{"formula": "BiAu2TlCl6", "sg": "R-3", "xc": "DD-r2SCANH", "theoretical smallest valence-to-conduction band gap at the same k-point [eV]": 4.133}
{"formula": "Hf2Ti2O7", "sg": "C2/m", "xc": "MGGAC", "total magnetic moment per atom [μB/atom]": 0.2}
{"formula": "NaReO4", "sg": "I41/amd", "xc": "DFT (LDA)", "remark": "doubtful: it includes the strain energy of another functional's geometry", "formation energy [eV/atom]": -2.0, "measured": "NaReO4 (I41/a): formation enthalpy -1.826 eV/atom (298 K)"}
{"formula": "Al3Ru2La3", "sg": "C2/m", "xc": "PET-OMat-S (machine-learned potential)", "incompressibility [GPa]": 60}
{"formula": "MgCs2I4", "sg": "P21/m", "xc": "DFT (PBEsol)", "me* [m_0]": 0.32}
{"formula": "WRhNi2", "sg": "P4/mmm", "case": "on the lattice of TaRhNi2", "xc": "hybrid DFT (HSE06)", "incompressibility [GPa]": 221}
{"formula": "C8H12O4", "sg": "P-1", "xc": "r2SCAN+D3(BJ)-ATM", "volume [A^3/atom]": 8, "measured": "volume 8.83 Å³/atom (296 K, diffraction)"}
{"formula": "InScO3", "sg": "P2/m", "xc": "HSE06+BSE", "binding energy of the lowest zero-momentum exciton [eV]": 0.983, "excitation energy of the lowest-lying bright excitonic state [eV]": 2.112}